{"formula": "SmBiW2O9", "sg": "Pnma", "xc": "DFT-PBE", "lattice constant a [Å]": 32.918, "lattice constant b [Å]": 5.738, "lattice constant c [Å]": 4.026, "observed": "a = 32.38, b = 5.664, c = 3.996 Å (293 K, diffraction, on the paper's own axes)"}